First-principles data

1. Al5Sb3As2 (space group Cm), +2.25% biaxial strain in the (001) plane, other dimensions held: HSE06 lowest optical phonon at the zone centre (negative if imaginary) 67.41 cm⁻¹
2. Ca2LaTaO6 (space group C2/m): PBEsol lowest optical phonon at the zone centre (negative if imaginary) -41.25 cm⁻¹, mean electronic relative permittivity 4.518, long-wavelength refractive index (mean over directions) 2.126
3. K2MgGeSe4 (space group I-42m): PBEsol mean electronic relative permittivity 5.481, long-wavelength refractive index (mean over directions) 2.341, birefringence (extraordinary less ordinary index) 0.189
4. W2V2Si3Ge (space group Pm), on the lattice of W2Ti2Si3Ge: HISS computed band gap 0.00 eV
5. RuPt (space group P4/mmm), on the lattice of CoPt: PBEsol density of states within about 0.2 eV of the Fermi level 1.158 states/eV per atom, mean Fermi velocity 5.706 10⁵ m/s
6. SiWCN (space group P3m1): PBEsol (remark: without LO-TO splitting) top optical phonon 893 cm⁻¹
7. TiSnTe4 (space group P3m1), -1.5% biaxial strain in the (0001) plane: PBEsol+DMFT computed band gap 0.00 eV
8. MgRuCuSi (space group F-43m): LDA density of states within about 0.2 eV of the Fermi level 0.436 states/eV per atom, mean Fermi velocity 6.356 10⁵ m/s
9. HfZrV2Sn2 (space group Cmcm): vdW-DF3-opt2 (remark: doubtful: it includes the strain energy of another functional's geometry) energy of formation -0.24 eV per atom
10. MnP-type NiSi (space group Pnma), +1.5% uniaxial strain along [010]: PBEsol volume 11.8 Å³ per atom [measured: unstrained NiSi (Pnma): volume = 12.10 Å³/atom (diffraction)]
11. TaCu2Al (space group P4mm): MACE-MPA-0 (machine-learned potential) bulk modulus 151 GPa
12. Sr4SeSBr4 (space group C2/m): r²SCAN+rVV10 (remark: doubtful) mean electron mass 0.74 electron masses
13. AsB3O6 (space group C2): PBEsol energy of formation -2.17 eV per atom
14. BaSrPt2Ge6 (space group Amm2): r²SCAN+rVV10 (remark: doubtful: it includes the strain energy of another functional's geometry) energy of formation -0.69 eV per atom
15. CaBi2HfO6 (space group R3), -2.4% biaxial strain in the (0001) plane: r2SCAN volume 14.6 Å³ per atom
16. ilmenite-type ZnSnO3 (space group R-3): LDA volume 11.2 Å³ per atom
17. BaHfTe3 (space group R-3c): SOGGA11-X computed band gap 1.82 eV
18. NaScS2 (space group P-3m1): PET-OMat-S (machine-learned potential) bulk modulus 51 GPa
19. ZnNb2B6 (space group P6/mmm): HSEsol bulk modulus 275 GPa
20. Sc2GaN3 (space group I4/mmm), at 9 GPa: M11 computed band gap 6.89 eV
21. In3GaSe3S (space group R3m), +1.5% shear strain between [1-100] and [0001]: r²SCAN+D3(BJ) mean distance to the nearest neighbour 2.568 Å, shortest distance from Ga to its first shell of neighbours 2.509 Å, longest distance from Ga to its first shell of neighbours 2.613 Å
22. Zn4S3Se (space group P-4m2), at 16 GPa: SG4 computed band gap 2.35 eV
23. Ta2NbAsB2 (space group Amm2): PET-OMAD-S (machine-learned potential) energy of formation -0.16 eV per atom
24. TiCuAu (space group I4mm): WC computed band gap 0.00 eV
25. TlCl2Br (space group Cm), at 1.5 GPa: HSE06+D3 lowest optical phonon at the zone centre (negative if imaginary) 34.80 cm⁻¹
26. ZrRu6P4 (space group P-6m2): HSE06 computed band gap 0.00 eV
27. ScAuAg2 (space group I4/mmm): rSCAN volume 17.9 Å³ per atom
28. BaCaN4 (space group C2), -3% biaxial strain in the (001) plane: PET-OMat-S (machine-learned potential) lowest optical phonon at the zone centre (negative if imaginary) 109.5 cm⁻¹
29. MgZn5S3Te3 (space group P3m1): PET-OMAD-S (machine-learned potential) volume 24.1 Å³ per atom
30. Ni2AuAg3 (space group P4/mmm): rSCAN (remark: doubtful: it includes the strain energy of another functional's geometry) energy of formation 0.20 eV per atom
31. Hf3C (space group Immm): PBEsol density of states within about 0.2 eV of the Fermi level 0.821 states/eV per atom, mean Fermi velocity 2.974 10⁵ m/s
32. TiV2Si2 (space group P4/mbm): PET-MAD-S 1.6 (machine-learned potential) bulk modulus 160 GPa